Computed values

## WTaRu2Sr4O12 in P-1, no. 2
r²SCAN results
maximum atomic magnetic moment μ_max: 0.49 μB
spontaneous magnetization: 0.05 T
magnitude of the spin polarization at the Fermi level: 99 %
ferromagnetic stabilization energy relative to the lowest competing magnetic order: 22.3 meV per magnetic atom

## ScGdO3 in Pnma, no. 62
BEEF-vdW results
maximum atomic magnetic moment μ_max: 6.82 μB
spontaneous magnetization: 0.00 T
ferromagnetic stabilization energy relative to the lowest competing magnetic order: -2 meV per magnetic atom

## Hg2Co2Ta3 in I4/mmm, no. 139
r²SCAN results
maximum atomic magnetic moment μ_max: 1.65 μB
spontaneous magnetization: 0.00 T
magnitude of the spin polarization at the Fermi level: 0.00 %
ferromagnetic stabilization energy relative to the lowest competing magnetic order: -5 meV per magnetic atom

## UInTlS3 in Cmcm, no. 63
r2SCAN+rVV10 results
remark: the magnetic order is undecided
maximum atomic magnetic moment μ_max: 2.03 μB
spontaneous magnetization: 0.00 T
ferromagnetic stabilization energy relative to the lowest competing magnetic order: -1 meV per magnetic atom

## MoBi22YAs8Se24 in P1, no. 1
r2SCAN+rVV10 results
maximum atomic magnetic moment μ_max: 2.05 μB
spontaneous magnetization: 0.02 T
ferromagnetic stabilization energy relative to the lowest competing magnetic order: 1 meV per magnetic atom

## Ag11MoP4O16 in I-4, no. 82
r²SCAN results
remark: the magnetic order is undecided
maximum atomic magnetic moment μ_max: 2.12 μB
spontaneous magnetization: 0.10 T
magnitude of the spin polarization at the Fermi level: 1 %
ferromagnetic stabilization energy relative to the lowest competing magnetic order: -10 meV per magnetic atom

## Ba2Ti3TaAs4O2 in Pmma
r²SCAN results
maximum atomic magnetic moment μ_max: 0.48 μB
spontaneous magnetization: 0.00 T
magnitude of the spin polarization at the Fermi level: 0.00 %
ferromagnetic stabilization energy relative to the lowest competing magnetic order: -21 meV per magnetic atom

## Nb2KO5 in Cmcm, no. 63
r²SCAN results
remark: the magnetic order is undecided
maximum atomic magnetic moment μ_max: 0.41 μB
spontaneous magnetization: 0.09 T
magnitude of the spin polarization at the Fermi level: 68 %
ferromagnetic stabilization energy relative to the lowest competing magnetic order: 0.0 meV per magnetic atom

## Ni2Mo3O11 in P-1
r2SCANh results
maximum atomic magnetic moment μ_max: 1.68 μB
spontaneous magnetization: 0.00 T
ferromagnetic stabilization energy relative to the lowest competing magnetic order: -10 meV per magnetic atom

## Mn12Tl3Al14 in P4/mmm
r²SCAN results
maximum atomic magnetic moment μ_max: 3.16 μB
spontaneous magnetization: 0.00 T
magnitude of the spin polarization at the Fermi level: 0.00 %
ferromagnetic stabilization energy relative to the lowest competing magnetic order: -37 meV per magnetic atom

## In12ZnEuSe7S7 in P3, no. 143
r2SCAN+rVV10 results
remark: the magnetic order is undecided
maximum atomic magnetic moment μ_max: 6.85 μB
spontaneous magnetization: 0.09 T
ferromagnetic stabilization energy relative to the lowest competing magnetic order: 0.0 meV per magnetic atom

## Mn2ScTaO6 in R3
r2SCAN+U results
maximum atomic magnetic moment μ_max: 4.22 μB
spontaneous magnetization: 0.00 T
ferromagnetic stabilization energy relative to the lowest competing magnetic order: -16 meV per magnetic atom

## Ru4Ag4O13 in F-43m, no. 216
r²SCAN results
maximum atomic magnetic moment μ_max: 1.27 μB
spontaneous magnetization: 0.18 T
magnitude of the spin polarization at the Fermi level: 81 %
ferromagnetic stabilization energy relative to the lowest competing magnetic order: -38.5 meV per magnetic atom

## Bi4FeAl3O12 in R3c
r2SCAN+U results
remark: the magnetic order is undecided
maximum atomic magnetic moment μ_max: 3.96 μB
spontaneous magnetization: 0.25 T
ferromagnetic stabilization energy relative to the lowest competing magnetic order: 0.0 meV per magnetic atom

## V3Si in P42/n, no. 86
r²SCAN results
maximum atomic magnetic moment μ_max: 0.52 μB
spontaneous magnetization: 0.00 T
magnitude of the spin polarization at the Fermi level: 0.00 %
ferromagnetic stabilization energy relative to the lowest competing magnetic order: -11 meV per magnetic atom

## VCa3O4 in R-3m, no. 166
r2SCAN+U results
maximum atomic magnetic moment μ_max: 2.24 μB
spontaneous magnetization: 0.00 T
ferromagnetic stabilization energy relative to the lowest competing magnetic order: -89 meV per magnetic atom

## antiperovskite ZnFe3C
OFR2 results
maximum atomic magnetic moment μ_max: 1.35 μB
spontaneous magnetization: 0.91 T
magnitude of the spin polarization at the Fermi level: 82 %
ferromagnetic stabilization energy relative to the lowest competing magnetic order: 5 meV per magnetic atom

## CuAg24Ca7F48 in Cmm2, no. 35
r²SCAN results
remark: the magnetic order is undecided
maximum atomic magnetic moment μ_max: 0.71 μB
spontaneous magnetization: 0.06 T

## Cu2(HCO3)(NO3)3 in P21, no. 4
r2SCAN+U+rVV10 results
maximum atomic magnetic moment μ_max: 0.72 μB
spontaneous magnetization: 0.00 T
ferromagnetic stabilization energy relative to the lowest competing magnetic order: -13 meV per magnetic atom

## V4Cr2N7 in P-6m2, no. 187
r²SCAN results
maximum atomic magnetic moment μ_max: 0.79 μB
spontaneous magnetization: 0.00 T
magnitude of the spin polarization at the Fermi level: 0.00 %
ferromagnetic stabilization energy relative to the lowest competing magnetic order: -23 meV per magnetic atom

## epsilon-FeSi in P213, no. 198
r²SCAN results
remark: the magnetic order is undecided
maximum atomic magnetic moment μ_max: 1.50 μB
spontaneous magnetization: 0.00 T
magnitude of the spin polarization at the Fermi level: 0.00 %
ferromagnetic stabilization energy relative to the lowest competing magnetic order: -2.8 meV per magnetic atom
experiment: FeSi (phase not stated): saturation moment per atom = 0.1 μB (5 K, disordered alloy, per Fe atom, magnetisation measurements)

## PdF2 in Pa-3, no. 205
r2SCAN0 results
maximum atomic magnetic moment μ_max: 1.50 μB
spontaneous magnetization: 0.00 T
ferromagnetic stabilization energy relative to the lowest competing magnetic order: -34 meV per magnetic atom

## Cr4V in I4/m, no. 87
r²SCAN results
maximum atomic magnetic moment μ_max: 2.32 μB
spontaneous magnetization: 0.00 T
magnitude of the spin polarization at the Fermi level: 0.00 %
ferromagnetic stabilization energy relative to the lowest competing magnetic order: -129 meV per magnetic atom

## Na2IrO3 in C2/m
r²SCAN results
remark: the magnetic order is undecided
maximum atomic magnetic moment μ_max: 0.45 μB
spontaneous magnetization: 0.00 T
magnitude of the spin polarization at the Fermi level: 0.00 %
ferromagnetic stabilization energy relative to the lowest competing magnetic order: -1 meV per magnetic atom
experiment: ordered moment = 0.22 μB (single crystal, for Ir, single-crystal neutron diffraction)

## KAg3Ru2S6O24 in P-1, no. 2
r²SCAN results
maximum atomic magnetic moment μ_max: 1.06 μB
spontaneous magnetization: 0.00 T
ferromagnetic stabilization energy relative to the lowest competing magnetic order: -16 meV per magnetic atom

## Ta7RuGd8O32 in C2, no. 5
r²SCAN results
remark: the magnetic order is undecided
maximum atomic magnetic moment μ_max: 6.87 μB
spontaneous magnetization: 0.06 T
ferromagnetic stabilization energy relative to the lowest competing magnetic order: -2 meV per magnetic atom

## YMn2Si2 in I4/mmm
SCAN results
maximum atomic magnetic moment μ_max: 2.31 μB
spontaneous magnetization: 0.00 T
magnitude of the spin polarization at the Fermi level: 0.00 %
ferromagnetic stabilization energy relative to the lowest competing magnetic order: -29 meV per magnetic atom
experiment: ordered moment = 2.4 μB (for Mn)

## GaFe3Sb in P-6m2, no. 187
r²SCAN results
maximum atomic magnetic moment μ_max: 2.71 μB
spontaneous magnetization: 1.11 T
magnitude of the spin polarization at the Fermi level: 39 %
ferromagnetic stabilization energy relative to the lowest competing magnetic order: 45.8 meV per magnetic atom

## BeVTi47Ge47 in Pm, no. 6
r²SCAN results
remark: the magnetic order is undecided
maximum atomic magnetic moment μ_max: 0.50 μB
spontaneous magnetization: 0.00 T
magnitude of the spin polarization at the Fermi level: 1 %

## Ni2Rb3Se4 in C2, no. 5
r²SCAN results
remark: the magnetic order is undecided
maximum atomic magnetic moment μ_max: 0.40 μB
spontaneous magnetization: 0.04 T
magnitude of the spin polarization at the Fermi level: 100 %
ferromagnetic stabilization energy relative to the lowest competing magnetic order: 0.0 meV per magnetic atom

## Ni16Sc6Ge7 in Fm-3m, no. 225
r²SCAN results
remark: the magnetic order is undecided
maximum atomic magnetic moment μ_max: 0.04 μB
spontaneous magnetization: 0.03 T
magnitude of the spin polarization at the Fermi level: 1 %
ferromagnetic stabilization energy relative to the lowest competing magnetic order: 3 meV per magnetic atom

## Fe5La3O12 in Ia-3d, no. 230
r2SCAN+U results
maximum atomic magnetic moment μ_max: 3.99 μB
spontaneous magnetization: 0.22 T
ferromagnetic stabilization energy relative to the lowest competing magnetic order: -195 meV per magnetic atom